rhombohedral GeBi2Te4 [R3m, No. 160] by LDA -> modulus of rigidity (Hill average) 26.83 GPa, E_VRH 66.30 GPa, stiffness matrix element C11 84.66 GPa, stiffness matrix element C12 21.71 GPa, stiffness matrix element C13 28.50 GPa, stiffness matrix element C33 54.75 GPa
tetragonal SiGe5N8 [I-4, No. 82] by PET-OMAD-S+D3(BJ) (machine-learned potential) -> modulus of rigidity (Hill average) 102.1 GPa, E_VRH 262.6 GPa, frequency of the highest optical mode at Γ in the computed cell 879.4 cm^-1, mixing energy relative to Si3N4 and Ge3N4 in the I-43d structure 3.210 meV per atom, VRH Poisson's ratio 0.286, empirical Vickers hardness estimate 15.42 GPa
orthorhombic FeCoB [Pbcm, No. 57] by MACE-MPA-0 (machine-learned potential) -> modulus of rigidity (Hill average) 146.1 GPa, E_VRH 362.8 GPa, VRH Poisson's ratio 0.241, polycrystalline P-wave velocity 7.354 km/s, shear sound speed (polycrystalline) 4.294 km/s, Θ_D (elastic) 687.5 K
cubic Mo3Re [Pm-3n, No. 223] by SevenNet-0 (machine-learned potential) -> modulus of rigidity (Hill average) 77.35 GPa, E_VRH 214.3 GPa, stiffness matrix element C11 467.0 GPa, stiffness matrix element C12 234.1 GPa, stiffness matrix element C44 58.49 GPa, frequency of the highest optical mode at Γ in the computed cell 274.9 cm^-1
diamond-cubic Ge [Fd-3m] by PET-OMAD-S (machine-learned potential) -> modulus of rigidity (Hill average) 39.44 GPa, E_VRH 97.98 GPa, stiffness matrix element C11 101.7 GPa, stiffness matrix element C12 44.12 GPa, stiffness matrix element C44 48.73 GPa, VRH Poisson's ratio 0.242; vs observed: shear modulus = 55.7 GPa (isotropic average), Young's modulus = 130.3 GPa (cubic, 298 K), C11 = 131.5 GPa (298 K), C12 = 47.7 GPa (diamond, single crystal), C44 = 67.1 GPa (diamond structure), Poisson's ratio = 0.278 (cubic)
monoclinic Al4SiO8 [C2/m, No. 12] by rigid-ion Morse (force field) -> modulus of rigidity (Hill average) 100.2 GPa, E_VRH 258.1 GPa, VRH Poisson's ratio 0.288, polycrystalline P-wave velocity 9.604 km/s, shear sound speed (polycrystalline) 5.237 km/s, Θ_D (elastic) 829.0 K
Pt3Zn2Ni [C2/m] by MACE-MPA-0 (machine-learned potential) -> modulus of rigidity (Hill average) 66.17 GPa, E_VRH 177.2 GPa, frequency of the highest optical mode at Γ in the computed cell 192.4 cm^-1, mixing energy relative to PtZn and PtNi in the P4/mmm structure 8.622 meV per atom, VRH Poisson's ratio 0.339, polycrystalline P-wave velocity 4.238 km/s
zinc blende indium monophosphide by LDA -> modulus of rigidity (Hill average) 33.72 GPa, E_VRH 87.36 GPa, stiffness matrix element C11 99.97 GPa, stiffness matrix element C12 56.61 GPa, stiffness matrix element C44 45.35 GPa, VRH Poisson's ratio 0.295; vs observed: shear modulus = 34 GPa, Young's modulus = 86 GPa, C11 = 102 GPa (cubic, single crystal, 298 K), C12 = 57.6 GPa (cubic ZnS structure), C44 = 46 GPa (cubic ZnS structure), Poisson's ratio = 0.292 (isotropic average of measured elastic constants)
tetragonal Cd2SO [P4/mmm, No. 123] by PBEsol -> modulus of rigidity (Hill average) 42.12 GPa, E_VRH 111.2 GPa, mixing energy relative to CdO and CdS in the Fm-3m structure 173.7 meV per atom, VRH Poisson's ratio 0.320, polycrystalline P-wave velocity 4.800 km/s, shear sound speed (polycrystalline) 2.470 km/s
orthorhombic Pd2GeSi [Pmc2_1, No. 26] by PBE -> modulus of rigidity (Hill average) 47.06 GPa, E_VRH 126.5 GPa
rhombohedral Ga2Al2As3Sb [R3m, No. 160] by PBEsol -> modulus of rigidity (Hill average) 36.38 GPa, E_VRH 92.01 GPa, stiffness matrix element C11 119.3 GPa, stiffness matrix element C12 42.72 GPa, stiffness matrix element C13 32.96 GPa, stiffness matrix element C33 130.6 GPa
rhombohedral Hf5ZrTiN7 [R3m, No. 160] by PET-OMat-S (machine-learned potential) -> modulus of rigidity (Hill average) 139.2 GPa, E_VRH 352.0 GPa, stiffness matrix element C11 422.7 GPa, stiffness matrix element C12 147.3 GPa, stiffness matrix element C13 176.2 GPa, stiffness matrix element C33 399.0 GPa
monoclinic InAlAsSb [Pm, No. 6] by LDA -> modulus of rigidity (Hill average) 28.83 GPa, E_VRH 74.02 GPa, VRH Poisson's ratio 0.284, empirical Vickers hardness estimate 4.354 GPa, polycrystalline P-wave velocity 4.348 km/s, shear sound speed (polycrystalline) 2.390 km/s
chalcopyrite InGaSb2 by PET-OMAD-S (machine-learned potential) -> modulus of rigidity (Hill average) 21.87 GPa, E_VRH 56.38 GPa, stiffness matrix element C11 63.71 GPa, stiffness matrix element C12 35.56 GPa, stiffness matrix element C13 34.89 GPa, stiffness matrix element C33 62.77 GPa
trigonal Ga4TeSe3 [P3m1, No. 156] by PBE+D3(BJ) -> modulus of rigidity (Hill average) 18.42 GPa, E_VRH 45.98 GPa, stiffness matrix element C11 86.08 GPa, stiffness matrix element C12 22.63 GPa
monoclinic Ta2AsPO10 [C2, No. 5] by MACE-MPA-0 (machine-learned potential) -> modulus of rigidity (Hill average) 39.25 GPa, E_VRH 98.25 GPa, frequency of the highest optical mode at Γ in the computed cell 1076 cm^-1, mixing energy relative to TaPO5 and TaAsO5 in the C2/c structure 0.433 meV per atom, VRH Poisson's ratio 0.252, polycrystalline P-wave velocity 4.730 km/s